Simulation summary

crystal  space group  system  functional  remark  result  expt.
hexagonal NiSe  P63/mmc  at 5 GPa  SCAN  -  volume 14 Å³/atom  NiSe (P63/mmc) at ambient pressure: volume 15.55 Å³/atom (diffraction)
LiAgF2  R-3m, #166  uniaxial strain ε = -2% along [1-100]  GGA-PBE  -  calculated band gap 1.8 eV  -
InAlPBi  R3m, #160  biaxially strained by -3% in the (0001) plane  DFT-LDA  doubtful  density of states within about 0.2 eV of the Fermi level 0.026 states/eV per atom  -
cubic perovskite cesium lead bromide  -  under 0.5 GPa pressure  GGA-PBE  -  lattice constant a 5.951 Å; density 4.568 g/cm³; mean distance to the nearest neighbour 3.222 Å  CsPbBr3 (orthorhombic, Pnma) at ambient pressure: density 4.87 g/cm³ (300 K); CsPbBr3 (perovskite, Pm-3m) at ambient pressure: a = 5.874 Å (high-temperature form)
ordered Sn0.5Si0.5O2  F-43m, #216  -  B3LYP  -  calculated band gap 4.8 eV  -
Mo2S3Se  P3m1  +2.4% uniaxial strain along [1-100]  GFN1-xTB (tight binding)  doubtful: it relaxed to a cell whose proportions differ from the given one's by over 8%  volume 19 Å³/atom  -
Cr4GeS8  F-43m, #216  in the V4GeS8 lattice  RPBE  doubtful  density of states within about 0.4 eV of the Fermi level 0.277 states/eV per atom; spin polarisation near the Fermi level 43.73 %  -
Sm2TiAlO6  P4/mmm, #123  -  GGA-PBE  -  net moment 1.1 μB/atom  -
ordered Ga0.5Al0.5P  P3m1, #156  +1.5% [11-20] uniaxial strain, lateral dimensions fixed  PET-OMat-S (machine-learned potential)  -  energy relative to the unstrained cell 2.130 meV/atom; uniaxial stress, positive in tension 2.149 GPa  -
Cs2LiLuCl6  R-3m, #166  +2.4% [11-20] uniaxial strain, lateral dimensions fixed  DFT-LDA  -  mean electron mass 1.20 m_e  -
VSn3S7Se  P3m1, #156  -  DFT-LDA  doubtful: it includes the strain energy of another functional's geometry  energy of formation -0.5 eV/atom  -
Zn2InAl3O8  Cm  -  DFT-LDA  -  mean electron mass 0.29 m_e  -
PdCoPt3Ni3  P-4m2, #115  -  DFT-LDA  -  energy of formation 0.0 eV/atom  -
ordered MoS0.25Se1.75  P3m1, #156  biaxially strained by +0.5% in the (0001) plane  DFT-LDA  -  hole mass (harmonic mean over directions) 0.970 m_e  -
Al3PAs2  I-4m2, #119  -  r2SCAN+rVV10  -  calculated smallest direct gap 2.131 eV  -
brookite titanium dioxide  Pbca, #61  uniaxial strain ε = -1% along [010]  PBE+U  -  calculated band gap 2.7 eV  unstrained TiO2 (brookite, Pbca): band gap 3.2 eV (direct)